First-principles data

crystal & symmetry & system & theory & result & experiment \\
\hline
φ-AgIn$_2$ & I4/mcm & P = 2 GPa & DFT-PBEsol & basal-plane ρ$_e$-ph at 300 K 8.621 μΩ cm; ρ$_{ph}$(300 K) along c 9.728 μΩ cm; λ$_e$-ph 0.561; average distance an electron travels between collisions at 300 K 10.99 nm & - \\
Pt$_2$Si & I4/mmm & - & DFT-r2SCAN & mean atomic volume 15.4 A^3/atom & volume = 15.49 Å³/atom (diffraction) \\